Simulation summary

| Formula | Space group | Case | Functional | Remark | Result | lab value |
|---|---|---|---|---|---|---|
| SnSiO4 | Cmmm | -3% biaxial strain in the (001) plane | r²SCAN | - | largest Sn–ligand distance in the first coordination shell 2.012 Å; εzz (z normal to the (001) plane) 2.208 % | - |
| Ta2HfAsP2 | Amm2 | - | GGA-PBEsol | - | heat of formation -0.92 eV/atom | - |
| RbGaO2 | I-42d | - | MACE-MPA-0 (machine-learned potential) | without LO-TO splitting | highest optical phonon frequency at Γ 727 cm-1 | - |
| Al2Te4Se | I4/m | - | r²SCAN | - | static dielectric constant κ 26.0 | - |
| ScNiAs | F-43m | - | PBEsol+DMFT | - | computed band gap Eg 0.39 eV | - |
| AgSn2 | Pnnm | - | r²SCAN | - | density ρ 7.467 g/cm³; mean NN distance 2.748 Å; cell length a 4.698 Å; b-axis length 7.386 Å; lattice constant c 4.426 Å; average nearest-neighbor distance at the 6-coordinate Ag site 2.811 Å | - |
| SrCaP | P2/m | - | r2SCAN+D3(BJ) | - | density of states N(E) averaged over approximately EF ± 0.4 eV 0.456 states/eV per atom; highest zone-center phonon frequency of the computed cell 288.6 cm-1; energy relative to the composition-weighted average of Sr2P and Ca2P in their R-3m forms 2.935 meV per atom | - |
| rutile SnO2 | P42/mnm | - | r²SCAN | - | cell volume per atom 12.1 Å³ per atom | volume 11.91 Å³/atom (diffraction) |
| LiAg2Si | Fm-3m | - | HISS | - | density of states N(E) averaged over approximately EF ± 0.2 eV 0.203 states/eV per atom; average vF 13.10 10⁵ m/s | - |
| Ga2AlN2P | Imm2 | - | N12 | doubtful: the cell isn't fully relaxed | cell volume per atom 13.4 Å³ per atom | - |
| V4TeSe | Imma | - | BEEF-vdW | - | density of states N(E) averaged over approximately EF ± 0.4 eV 0.874 states/eV per atom; energy relative to the composition-weighted average of V2Se and V2Te in their P4/nmm forms -3.014 meV per atom | - |
| RhPt2Zn | Cmmm | -1.5% biaxial strain in the (001) plane | DFT-LDA | without LO-TO splitting | highest optical phonon frequency at Γ 254 cm-1 | - |
| Hg8S3SeTe4 | P3m1 | - | GGA-PBEsol | - | lowest zone-center optical phonon frequency (negative if imaginary) 11.37 cm-1 | - |
| Sr2CaRuS6 | I4/m | - | r²SCAN | - | heat of formation -1.42 eV/atom | - |
| RbNaLiP | R3m | on the lattice of RbNaLiAs | HSE | - | mean NN distance 2.917 Å; average nearest-neighbor distance at the 6-coordinate P site 2.805 Å | - |
| Cs2SrI3Cl | Immm | - | DD-RSH-CAM | - | computed band gap Eg 6.60 eV | - |
| Hf2AgNi3Al2 | P-4m2 | - | GGA-PBEsol | - | lowest zone-center optical phonon frequency (negative if imaginary) 41.02 cm-1 | - |
| V4ZnSnC2 | P-6m2 | - | PET-MAD-S 1.6 (machine-learned potential) | - | elastic stiffness coefficient c44 96.34 GPa; Hill-averaged Poisson ratio 0.250; polycrystalline P-wave velocity 6.163 km s⁻¹; transverse wave speed cT in a polycrystalline solid 3.558 km s⁻¹; elastic Debye temperature θD 505.5 K | - |
| BaAgCu | P-6m2 | - | PET-OMat-S (machine-learned potential) | - | heat of formation -0.15 eV/atom | - |
| LiYTe2 | P-3m1 | - | GGA-PBEsol | - | elastic stiffness coefficient c13 14.51 GPa; elastic stiffness coefficient c33 63.01 GPa; elastic stiffness coefficient c44 24.06 GPa; Hill-averaged Poisson ratio 0.213; polycrystalline P-wave velocity 3.566 km s⁻¹; transverse wave speed cT in a polycrystalline solid 2.153 km s⁻¹ | - |
| InAl3P2As2 | Pmm2 | - | LAK | doubtful: it includes the strain energy of another functional's geometry | heat of formation -0.59 eV/atom | - |
| W2CrSe4Te2 | P3m1 | - | r2SCAN+rVV10 | not the ground state; doubtful | orientationally averaged effective hole mass (harmonic average) 1.487 mₑ | - |
| Cs2CaS2O8 | R-3m | - | GGA-PBEsol | - | lowest zone-center optical phonon frequency (negative if imaginary) -56.69 cm-1; mean high-frequency relative permittivity 2.779; directionally averaged long-wavelength refractive index 1.667; ne − no -0.008 | - |
| CsK2Rb2F5 | C2/m | -3% uniaxial strain along [001] | revPBE0 | - | computed band gap Eg 8.73 eV | - |